Calculated properties

Crystal, Space group, Functional, Remark, Cell volume per atom [Å3/atom], observed
NaH, Fm-3m, r²SCAN+rVV10, -, 14, volume 14.53 Å³/atom (diffraction)
TaPbSe2, No. 187, r²SCAN+D3, -, 24, volume 23.96 Å³/atom (diffraction)
defect chalcopyrite ZnGa2S4, I-4, rev-vdW-DF2, -, 21, -
β-Nb3Br8, -, DFT (LDA), -, 24, volume 25.64 Å³/atom (diffraction)
KOH, No. 14, optB86b-vdW, -, 13, volume 14.04 Å³/atom (diffraction)
β-MoMgO4, -, revTPSS, -, 14, "volume 13.23 Å³/atom (293 K, diffraction)"
V4Ag11KO16, No. 61, SCAN, -, 14, -
AlNdO3, No. 167, r²SCANh, -, 11, volume 10.69 Å³/atom (diffraction)
Ba2ZrS4, I4/mmm, HSEsol, -, 27, -
SbTeI, No. 12, HSEsol, -, 35, volume 34.63 Å³/atom (diffraction)
lawrencite (FeCl2), -, r²SCAN+D4, -, 21, volume 21.91 Å³/atom (diffraction)
B2 AlRh, No. 221, vdW-DF3-opt2, -, 13, -
Cu2CsI3, No. 63, optB86b-vdW, -, 34, volume 35.30 Å³/atom (diffraction)
chalcopyrite InCuSe2, No. 122, r²SCAN0, -, 24, "volume 24.30 Å³/atom (293 K, diffraction)"
OsO4, No. 15, B3LYP, it relaxed far from the starting structure, 27, OsO4 (C2): volume 16.43 Å³/atom (diffraction)
NdFeO3, Pnma, optB88-vdW, -, 12, "volume 11.82 Å³/atom (293 K, diffraction)"
Ga2EuSe4, No. 70, RPBE, -, 29, volume 26.18 Å³/atom (diffraction)
hexagonal ZnS, -, MS2, -, 19, volume 19.81 Å³/atom (diffraction)
α-FeP4, -, DFT-PBE, -, 15, FeP4 (C2221): volume 14.13 Å³/atom (diffraction)
cubic Laves phase Cu2Mg, -, DFT-PBEsol, -, 14, volume 14.42 Å³/atom (diffraction)
β-NaFeO2-type InLiS2, -, r²SCAN0, -, 23, volume 22.43 Å³/atom (diffraction)
α-Na2B4O7, P-1, rVV10, -, 11, "volume 11.34 Å³/atom (298 K, diffraction)"
rock-salt RbCl, No. 225, optB88-vdW, -, 35, volume 35.63 Å³/atom (diffraction)
B2 RuTi, -, HSE06+D3, -, 14, volume 14.42 Å³/atom (diffraction)